crystal; space group; system; functional; remark; result; expt.
ZnCd₂Sb₂; #156; on the lattice of Mg2ZnSb2; HSE06 hybrid DFT; -; calculated Eg 0.00 eV; -
Ir2SnPb7; Cm; +1.5% biaxial strain in the (001) plane, other dimensions held; DFT (PBEsol); -; "DOS within ~0.2 eV of EF 0.458 states/eV per atom; E_strain 5.825 meV atom⁻¹; half-trace of the in-plane stress tensor (compression negative) 2.355 GPa"; -
CdCs₂F₄; #139; on the lattice of Cs2MnF4; r2SCAN meta-GGA; -; "arithmetic mean of the Voigt and Reuss shear moduli 15.94 GPa; Hill Young's modulus EH 43.86 GPa; elastic stiffness c11 112.9 GPa; elastic stiffness c12 39.33 GPa; elastic stiffness c13 34.93 GPa; elastic stiffness c33 88.89 GPa"; -
La2SbSe; Fd-3m; -; DFT (PBEsol); -; DOS within ~0.4 eV of EF 0.448 states/eV per atom; -
CrAuPd6; P4/mmm; -; r2SCAN-L; not the ground state; magnetic moment per atom 0.38 μB per atom; -
fluorite calcium fluoride; -; +3% biaxial strain in the (110) plane; r2SCAN meta-GGA; -; calculated Eg 7.76 eV; unstrained CaF2 (Fm-3m): band gap 12.6 eV
Sn₂Pd₇InAu₂; #8; -; r2SCAN+rVV10; -; DOS within ~0.4 eV of EF 0.405 states/eV per atom; -
HfV2WO10; P4; -; r2SCAN meta-GGA; doubtful: two programs disagree under PBEsol; "reflectance at 589 nm 20.14 %; optical constant k at λ = 193 nm 1.093"; -
Sn₂BiScSr₂O₉; #65; -; MS2; -; hole effective mass (harmonic mean over directions) 1.383 mₑ; -
Al₄GaCu₅; #123; -; PET-OMat-S (machine-learned potential); -; V/N 13.4 Å³/atom; -
α-Ga₄GeO₈; #12; -3% uniaxial strain along [010]; r2SCAN meta-GGA; -; calculated smallest valence-to-conduction band gap at the same k-point 3.100 eV; -
ZrCo2Al; Fm-3m; on the lattice of ZrCo2Ga; OFR2; -; "DOS within ~0.2 eV of EF 0.355 states/eV per atom; average electron speed at the Fermi level 3.833 10⁵ m/s; electron spin polarization in an energy window around EF 97.96 %; maximum spin magnetic moment on a single atom 0.655 Bohr magnetons"; -
Al₃NiCuIrY₃; #174; -; DFT (PBEsol); -; V/N 18.5 Å³/atom; -
MgCdIn4Se8; R3m; -; HSE06 hybrid DFT; -; me* 0.08 mₑ; -
Au₂LiF₄; #227; -; DFT (PBEsol); -; formation energy -1.03 eV per atom; -
CdAg₂SiS₂Se₂; #5; -; HSE06 hybrid DFT; -; "a 13.12 Å; lattice constant b 5.690 Å; c lattice constant 5.694 Å; mass per unit volume 4.988 g cm⁻³; mean NN distance 2.333 Å; conventional-cell β 115.0 degrees"; -
Cs2NbO3F; I4mm; on the lattice of Rb2NbO3F; vdW-DF2; -; hole effective mass (harmonic mean over directions) 1.783 mₑ; -
tantalum dioxide; #164; -; r2SCAN+D3(BJ); -; V/N 12.5 Å³/atom; TaO2 (I41/a): volume 11.31 Å³/atom (diffraction)
double perovskite YBa₂SbO₆; -; -; HSE06 hybrid DFT; -; "a 8.414 Å; mass per unit volume 6.481 g cm⁻³; mean NN distance 2.209 Å; shortest Y–neighbor distance in the first coordination shell 2.219 Å; largest Y–ligand distance in the first coordination shell 2.219 Å"; a = 8.403 Å
Ir₃Co₃Sc₂B₄; #191; -; CHGNet 0.3.0 (machine-learned potential); -; V/N 11.7 Å³/atom; -
chalcopyrite-type CuPN₂; -; -; GLLB-SC; -; hole effective mass (harmonic mean over directions) 1.643 mₑ; -
CrLa₂MgO₆; #148; +1.6% biaxial strain in the (0001) plane, other dimensions held; DFT (PBEsol); -; "DOS within ~0.2 eV of EF 0.539 states/eV per atom; electron spin polarization in an energy window around EF 100 %; maximum spin magnetic moment on a single atom 1.884 Bohr magnetons; E_strain 6.729 meV atom⁻¹; half-trace of the in-plane stress tensor (compression negative) 5.984 GPa"; -
cobalt(II) sulfide; #87; -; DFT (PBEsol); -; DOS within ~0.2 eV of EF 0.695 states/eV per atom; -
NbGe₂O₆; #162; -; r2SCAN meta-GGA; doubtful: a missing or small moment may come from starting with too little spin, or none; bulk modulus B 248 GPa; -